Computed values

r2SCAN+rVV10 gives LiSrAs in P-6m2 a volume of 23.9 Å³/atom. As measured, LiSrAs (Pnma) has a volume of 23.13 Å³/atom (295 K, diffraction). HSE gives Ba₂Cu₂HfTe₅ in C2/m a calculated band gap of 0.30 eV. GGA-PBEsol predicts that MnP-type NiSi in Pnma has a bulk modulus of 185 GPa. Measurements on it find a bulk modulus of 165 GPa (powder, 300 K, synchrotron X-ray diffraction in a diamond anvil cell). r2SCAN+rVV10 gives ordered GeTe₀.₂₅Se₀.₇₅ in Pmn2₁ a density of 5.62 g/cm³, an energy above competing phases of 70 meV/atom and a cohesive energy of 3.48 eV/atom. r2SCAN+U predicts that LiTa(BO₃)₂ in R-3 has a net magnetic moment of 0.00 μB/atom. HSE gives Ag₃TaS₄ in P-43m a calculated least direct gap of 3.34 eV. r²SCAN gives ordered Mg₀.₂Hg₀.₈Se₀.₁S₀.₉ in P-4 an electronic permittivity by r2SCAN of 7.97. r2SCANh predicts that In₁₅NbMo₈O₄₈ in Cmm2 (remark: the magnetic order is undecided) has a net magnetic moment of 0.02 μB/atom. r2SCAN+rVV10 gives InSnTe2 in R-3m a shear modulus of 17 GPa and a Young's modulus of 45 GPa. HSE gives VP₂O₇ in P-1 a calculated band gap of 2.93 eV. r²SCAN gives the (001) surface of LaLuSb in I4/mmm a surface energy of 0.65 J/m2. r2SCAN+U predicts that Ni₂Pt₅O₁₂ in P2/m has a largest atomic moment of 1.69 μB, a magnetisation of 0.00 T and a lead of parallel spins over the best other order of -20 meV per magnetic atom. r2SCAN+rVV10 gives SrSc₂Sn₂Se in Pmmn a formation energy of -1.21 eV/atom. r²SCAN gives Mn₈Fe₃H₂₂ in P-43m a net magnetic moment of 0.00 μB/atom. r²SCAN gives W₂FeNiB₂ in Pmn2₁ a largest atomic moment of 1.75 μB, a magnetisation of 0.00 T, a size of the spin polarisation at Fermi level of 0.00 % and a lead of parallel spins over the best other order of -23 meV per magnetic atom. r2SCAN, for its lowest face gives V₅Ge₃ in I4/mcm a surface energy of 1.79 J/m² and a work function of 4.25 eV.